{"compound": "Na6ZrO5", "space_group": "I4mm", "method": "r²SCAN", "cell volume per atom [Å³ per atom]": 13}
{"compound": "Ba8Pd2PtRh", "space_group": "Cmmm", "method": "r²SCAN", "cell volume per atom [Å³ per atom]": 44}
{"compound": "VZn3Ga3", "space_group": "R-3m", "method": "r²SCAN", "cell volume per atom [Å³ per atom]": 16}
{"compound": "Zn3(AsO4)2·4H2O", "space_group": "P-1", "method": "r²SCAN", "cell volume per atom [Å³ per atom]": 10}
{"compound": "Ba2CaPt9", "space_group": "R-3m", "method": "r²SCAN", "cell volume per atom [Å³ per atom]": 20}
{"compound": "CsLi2P", "space_group": "Pmmn", "method": "r2SCAN+rVV10", "cell volume per atom [Å³ per atom]": 25}
{"compound": "YCo9Si2", "space_group": "I41/amd", "method": "r²SCAN", "cell volume per atom [Å³ per atom]": 12}
{"compound": "Cl8OsZn2", "space_group": "P-1", "method": "r2SCAN+rVV10", "cell volume per atom [Å³ per atom]": 23}
{"compound": "Pd5Sb3Sr", "space_group": "Cmcm", "method": "r²SCAN", "cell volume per atom [Å³ per atom]": 21}
{"compound": "FeN4", "space_group": "C2/m", "method": "r²SCAN", "cell volume per atom [Å³ per atom]": 9}
{"compound": "BaCa2CuMg", "space_group": "P4/mmm", "method": "r²SCAN", "cell volume per atom [Å³ per atom]": 34}
{"compound": "La6NSi2", "space_group": "P21/c", "method": "r²SCAN", "cell volume per atom [Å³ per atom]": 29}
{"compound": "NaLiGa3", "space_group": "Cmcm", "method": "r²SCAN", "cell volume per atom [Å³ per atom]": 18}
{"compound": "C13H15NO5", "space_group": "P-1", "method": "r2SCAN+rVV10", "cell volume per atom [Å³ per atom]": 8}
{"compound": "NiPt2S4", "space_group": "Fd-3m", "method": "r²SCAN", "cell volume per atom [Å³ per atom]": 17}
{"compound": "Ge3La5P", "space_group": "P63/mcm", "method": "r²SCAN", "cell volume per atom [Å³ per atom]": 29}
{"compound": "Y7Rh2Pd2", "space_group": "Imm2", "method": "r²SCAN", "cell volume per atom [Å³ per atom]": 25}
{"compound": "CaCl5NaTl2", "space_group": "Cmc21", "method": "r2SCAN+rVV10", "cell volume per atom [Å³ per atom]": 28}
{"compound": "Ag2MnS6Ti2", "space_group": "P-31m", "method": "r²SCAN", "cell volume per atom [Å³ per atom]": 19}
{"compound": "C11H11Cl2N3O3", "space_group": "P-1", "method": "r2SCAN+rVV10", "cell volume per atom [Å³ per atom]": 10}
{"compound": "GaHfSc2", "space_group": "P4/mmm", "method": "r²SCAN", "cell volume per atom [Å³ per atom]": 21}
{"compound": "Na2AgPdF6", "space_group": "P1", "method": "r²SCAN", "cell volume per atom [Å³ per atom]": 14}
{"compound": "C26H38Ge2N4", "space_group": "P-1", "method": "r2SCAN+rVV10", "cell volume per atom [Å³ per atom]": 9}
{"compound": "BaInSn", "space_group": "Imm2", "method": "r²SCAN", "cell volume per atom [Å³ per atom]": 35}
{"compound": "YbMg2Sb2", "space_group": "P-3m1", "method": "r2SCAN+rVV10", "cell volume per atom [Å³ per atom]": 27, "measured": "volume 28.24 Å³/atom (diffraction)"}
{"compound": "Cu3Mn4O12Zn", "space_group": "Im-3", "method": "r2SCAN+U", "cell volume per atom [Å³ per atom]": 9}
{"compound": "ScCo2AlC", "space_group": "Cmcm", "method": "r²SCAN", "cell volume per atom [Å³ per atom]": 13}
{"compound": "Y6Si2AsTe3", "space_group": "C2/m", "method": "r2SCAN+rVV10", "cell volume per atom [Å³ per atom]": 27}
{"compound": "N3Nb2", "space_group": "Pnma", "method": "r²SCAN", "cell volume per atom [Å³ per atom]": 10}
{"compound": "LaNb3O9", "space_group": "C2/m", "method": "r²SCAN", "cell volume per atom [Å³ per atom]": 14}
{"compound": "CmSb3S6", "space_group": "P21/m", "method": "r2SCAN+rVV10", "cell volume per atom [Å³ per atom]": 25}
{"compound": "Ca4Pd2Zn3", "space_group": "C2/m", "method": "r²SCAN", "cell volume per atom [Å³ per atom]": 24}